Simulation summary

In experiments on Sc2Cu2Sr3O5S2 (I4/mmm), the volume is 15.42 Å³/atom (diffraction). According to rev-vdW-DF2, tetragonal Sc2Cu2Sr3O5S2 (I4/mmm, no. 139) has an average volume per atom of 15 A^3/atom.